DFT results

We ran HSE06 hybrid DFT on ordered Cs0.5Rb0.5Te (space group No. 26) and found that its computed band-gap energy is 1.8 eV.

When Ba3SiO3 (space group No. 63) is calculated with DD-r2SCANH with spin-orbit coupling, the DD-r²SCANH direct–fundamental gap difference E_g,dir − E_g is 0.06 eV.

We ran r2SCAN meta-GGA on Lu2ThPt2 (space group R-3) and found that its mass density is 13.54 g/cm3, its E_compound − E_competing phases is 87 meV atom⁻¹, its E_coh is 6.26 eV atom⁻¹ and its electronic density of states at the Fermi level N(E_F) is 0.95 per eV per atom.

We ran DFT (PBE) on rutile-type ruthenium oxide and found that its atomic volume is 11 A^3/atom. As measured, it has a volume of 10.46 Å³/atom (diffraction).

We ran a learned potential, on a structure that the potential relaxed and DFT didn't on K2NiHPO5 (space group No. 4) and found that its V_MLIP (MLIP-relaxed geometry, not DFT-relaxed) is 14.62 A^3/atom, its ΔE_f with both energy and relaxation from an ML potential instead of DFT is -2.032 eV atom⁻¹ and its ML-potential decomposition energy (negative if stable, structure relaxed by the potential and not by DFT) is 59 meV atom⁻¹.

We ran r2SCAN+U on Lu2Mn6O9 (space group Cmc21) and found that its maximum local magnetic moment is 4.22 μ_B, its magnetic polarization J is 0.00 T and its ferromagnetic stabilization energy relative to the lowest competing magnetic order is -49.6 meV per magnetic atom.

When gamma-manganese monosulfide (space group No. 186) is calculated with r2SCAN meta-GGA, the atomic volume is 21 A^3/atom. Experimentally, MnS (F-43m) has a volume of 21.95 Å³/atom (diffraction).

We ran r2SCAN+U on LiMgFeV2O8 (space group No. 8) (element: Li) and found that its mean binding energy of lithium in the compound is 4.85 eV atom⁻¹, its V_avg for 100% Li extraction is 4.85 V, its volume expansion on Li insertion, relative to the empty host is 4.0 %, its E_hull of the fully Li-depleted phase (that phase excluded from the hull) is 85 meV atom⁻¹ and its average voltage for complete lithium deintercalation is 4.85 V.

When silver(I) sulfide (space group No. 134) is calculated with r2SCAN+D4, the net magnetic moment μ is 0.0 Bohr magnetons per atom.

When Mn3C (space group I-4) (no spin) is calculated with r2SCAN meta-GGA, the atomic volume is 9 A^3/atom.

When Sc2RuAl (space group Fm-3m) is calculated with DFT (PBE), the ΔH_f is -0.5 eV atom⁻¹.

When Li47N11Te7 (space group No. 8) is calculated with HSE06 hybrid DFT, the computed band-gap energy is 3.1 eV.

When Mn2(NH3)S2 (space group P21/m) is calculated with r2SCAN+rVV10, the maximum local magnetic moment is 3.95 μ_B and the magnetic polarization J is 0.00 T.

We ran r2SCAN meta-GGA on scandium orthoborate (space group No. 182) and found that its computed minimum direct energy gap is 4.96 eV.

We ran r2SCAN+rVV10 on K3SI (space group No. 221) and found that its mass density is 2.19 g/cm3, its E_compound − E_competing phases is 98 meV atom⁻¹ and its E_coh is 2.80 eV atom⁻¹.

When LiPt (space group No. 187) is calculated with the RPA on formation and cohesion (on PBEsol's orbitals), the formation energy in the random phase approximation is -0.59 eV atom⁻¹.

We ran HSE06 hybrid DFT on Cr3TeBr7 (space group No. 156) and found that its computed minimum direct energy gap is 2.39 eV.

When Ba2PdO3 (space group No. 71) is calculated with r2SCAN+rVV10, the net magnetic moment μ is 0.0 Bohr magnetons per atom.

When MgMn4Co2Ni3 (space group No. 6) is calculated with r2SCAN meta-GGA, the maximum local magnetic moment is 3.47 μ_B, the magnetic polarization J is 1.72 T, the magnitude of the spin polarization at the Fermi level is 77 % and the ferromagnetic stabilization energy relative to the lowest competing magnetic order is 54.1 meV per magnetic atom.

When FeGa2O4 (space group Fd-3m) is calculated with r2SCAN+rVV10, the bulk elastic modulus is 198 GPa.

When Y13Rh4Bi9Te4 (space group No. 146) is calculated with r2SCAN meta-GGA, the ΔH_f is -1.1 eV atom⁻¹.

We ran r2SCAN meta-GGA on niobium(II) oxide (space group No. 221) and found that its shear modulus is 158 GPa and its E-modulus is 394 GPa.

We ran HSE06 hybrid DFT on pyrolusite (manganese(IV) oxide) and found that its lowering of the HSE06 energy gap when all spins are set parallel is 0.84 eV and its E_g (HSE06, FM) is 0.92 eV.

We ran r2SCAN meta-GGA on Na3ScO3 (space group No. 12) and found that its atomic volume is 17 A^3/atom.

We ran r2SCAN meta-GGA on Na2MnSnSe4 (space group No. 82) and found that its atomic volume is 29 A^3/atom.

When BaCu13 (space group No. 226) is calculated with r2SCAN+rVV10, the atomic volume is 14 A^3/atom.

We ran r2SCAN+rVV10 on TaOS (space group No. 59) and found that its mass density is 7.45 g/cm3, its E_coh is 6.57 eV atom⁻¹ and its electronic density of states at the Fermi level N(E_F) is 0.255 per eV per atom.

When TlPaOBr4 (space group C2/m) is calculated with rev-vdW-DF2, the mass density is 5.95 g/cm3 and the E_compound − E_competing phases is -22 meV atom⁻¹.

We ran AFQMC on the volume (against r2SCAN+rVV10) on Cs2SnAs2 (space group No. 72) and found that its relative AFQMC correction to the equilibrium volume is 0.1 %.

When T2-MgAl2C2 is calculated with r2SCAN meta-GGA, the net magnetic moment μ is 0.0 Bohr magnetons per atom.

We ran r2SCAN+U on Ra2FeRuO6 (space group No. 166) and found that its net magnetic moment μ is 0.0 Bohr magnetons per atom.

When LaIr2B2 (space group No. 70) is calculated with r2SCAN meta-GGA, the mass density is 11.80 g/cm3, the E_compound − E_competing phases is -67 meV atom⁻¹, the E_coh is 6.96 eV atom⁻¹ and the electronic density of states at the Fermi level N(E_F) is 0.41 per eV per atom.